- InSr4Zn, film with its surfaces parallel to the (110) planes, about 8 Å thick: HSE06 hybrid DFT density of states within about 0.2 eV of the Fermi level 0.735 states/eV per atom
- Au3In2Pt (100) surface (C2/m, no. 12), 12.7 Å film: HSE06 hybrid DFT density of states within about 0.2 eV of the Fermi level 0.229 states/eV per atom
- MoRu2 (P63/mmc, no. 194): DFT (PBEsol) density of states within about 0.2 eV of the Fermi level 0.933 states/eV per atom
- L12 FePd3 (311) surface, 6.9 Å film: r2SCAN meta-GGA density of states within about 0.2 eV of the Fermi level 0.597 states/eV per atom, spin polarisation near the Fermi level -47.18 %, largest spin moment on one atom 3.604 μB
- AlGa3La (I4mm, no. 107): rMS-RPBEl density of states within about 0.2 eV of the Fermi level 0.365 states/eV per atom
- K3WS4 (I-43m), (001) surface, 19.0 Å film: WC (remark: doubtful) density of states within about 0.2 eV of the Fermi level 0.694 states/eV per atom
- CoGeMn (P63/mmc, no. 194): DFT (PBEsol) density of states within about 0.2 eV of the Fermi level 0.796 states/eV per atom, spin polarisation near the Fermi level -11.63 %, largest spin moment on one atom 2.487 μB [expt.: ordered moment 2.4 μB (hexagonal Ni2In-type, for Mn, NMR)]
- Ag4Au3Sn2 (100) surface (C2/m, no. 12), 8.9 Å film: r2SCAN meta-GGA (remark: doubtful) density of states within about 0.2 eV of the Fermi level 0.275 states/eV per atom
- AgPdZr (I4mm, no. 107): DFT (PBEsol) density of states within about 0.2 eV of the Fermi level 0.475 states/eV per atom, mean Fermi velocity 4.466 10⁵ m/s, shear modulus (Hill average) 50.27 GPa, Young's modulus (Hill average) 135.7 GPa, elastic constant C11 182.0 GPa, elastic constant C12 155.3 GPa
- AuNiSbSn, film with its surfaces parallel to the (11-20) planes, about 10 Å thick (on the ordered crystal's own axes), with Pb for the outermost Sn: r2SCAN meta-GGA density of states within about 0.2 eV of the Fermi level 0.502 states/eV per atom
- Se2Te2TiZr (Pm, no. 6), two-dimensional (2D) nanosheet, 2 layers: vdW-DF2 density of states within about 0.2 eV of the Fermi level 0.284 states/eV per atom
- Ni3V, film with its surfaces parallel to the (10-10) planes, about 8 Å thick, with Pd for the outermost Ni: HSE06 hybrid DFT density of states within about 0.2 eV of the Fermi level 0.430 states/eV per atom
- GeNiV (001) surface (P21/m, no. 11), 20.1 Å film: DFT-LDA density of states within about 0.2 eV of the Fermi level 0.714 states/eV per atom
- InSnSb (R3m), (11-20) surface, 8.5 Å film: r²SCAN+SOC density of states within about 0.2 eV of the Fermi level 0.263 states/eV per atom
- Cu5GaAl2 (I4/mmm), (100) surface, 10.5 Å film: HSE06 hybrid DFT density of states within about 0.2 eV of the Fermi level 0.224 states/eV per atom
- Ti2W2C3 (C2/m), (110) surface, 8.7 Å film: HSE06 hybrid DFT density of states within about 0.2 eV of the Fermi level 0.357 states/eV per atom